[MACE-MPA-0+D3(BJ) (machine-learned potential)] M'-YTaO4 in P2/c, No. 13, +1.6% uniaxial deformation along [100], cell otherwise fixed: strain-induced change in total energy = 2.955 meV atom⁻¹, uniaxial stress (tension positive) = 4.683 GPa
[PBE] Hf3Ta2S2Se8 in Cm, No. 8, +1% (010) biaxial strain: N(E) within ~0.4 eV of EF = 0.319 states/eV per atom
[PET-OMAD-S (machine-learned potential)] In2NAs in P-4m2, No. 115: compression modulus = 83 GPa
[PBE] tetragonal PtS, +1.5% (001) biaxial strain, out-of-plane dimension fixed (remark: without LO-TO splitting): maximum zone-center phonon frequency (no LO-TO splitting) = 437 cm^-1
[PET-OMat-S (machine-learned potential)] wurtzite InAs: speed of sound (shear waves, polycrystal) = 2.165 km/s, θD^el = 231.9 K [experiment: InAs (F-43m): transverse speed of sound = 2.35 km/s, Debye temperature = 248 K]
[PBE] bcc Cs, +3% (111) biaxial strain: N(E) within ~0.2 eV of EF = 1.262 states/eV per atom, average Fermi velocity = 5.578 10⁵ m/s, mean in-plane stress (negative in compression) = 0.085 GPa
[SevenNet-0+D3(BJ) (machine-learned potential)] ordered BaZr0.5Ti0.5O3 in P4/mmm, No. 123, +1.5% (110) biaxial strain: strain-induced change in total energy = 6.230 meV atom⁻¹, mean in-plane stress (negative in compression) = 4.618 GPa
[PBEsol] monoclinic Na2CO3, uniaxial [001] strain of +3% (remark: without LO-TO splitting): maximum zone-center phonon frequency (no LO-TO splitting) = 1435 cm^-1 [experiment: Na2CO3 (C2/m): highest zone-centre phonon = 1425 cm⁻¹ (film, 80 K, infrared absorption)]
[optB88-vdW] SiC in P-6m2, No. 187 (remark: doubtful: it includes the strain energy of another functional's geometry): energy difference ΔE with respect to the R3m phase = 1479 meV atom⁻¹
[PBEsol] In5GaTe2Se4, sheet, -1.5% biaxial strain in its plane: directional harmonic mean hole mass ⟨1/mh*⟩⁻¹ = 0.222 m0, strain-induced change in total energy = 4.155 meV atom⁻¹, mean in-plane 2D stress (positive = tensile) = -1.093 N/m
[PBE] ordered Si0.5Ge0.25Sn0.25 in R3m, No. 160, uniaxial [0001] strain of -0.5%: mean atomic volume = 25 Å3/atom
[PBEsol] Mg3CTe in Pm-3m, No. 221: mean atomic volume = 18 Å3/atom
[rev-vdW-DF2] MoNbTe4 in P-6m2: volumetric mass density = 7.481 g/cc, mean nearest-neighbor separation = 2.768 Å, cell length a = 3.603 Å, lattice parameter c = 13.80 Å, mean Nb-site bond distance (CN = 6) = 2.793 Å
[r2SCAN] PdNi3GeSi3 in Pm, No. 6: mean atomic volume = 13 Å3/atom
[r2SCAN] InAlPBi in R3m, No. 160: N(E) within ~0.2 eV of EF = 0.133 states/eV per atom
[PBEsol] GeHf3O8 in P2/m, No. 10: volumetric mass density = 8.638 g/cc, mean nearest-neighbor separation = 2.004 Å, cell length a = 4.734 Å, b-axis lattice constant = 3.150 Å, lattice parameter c = 9.489 Å, lattice angle β of the conventional cell = 90.82 °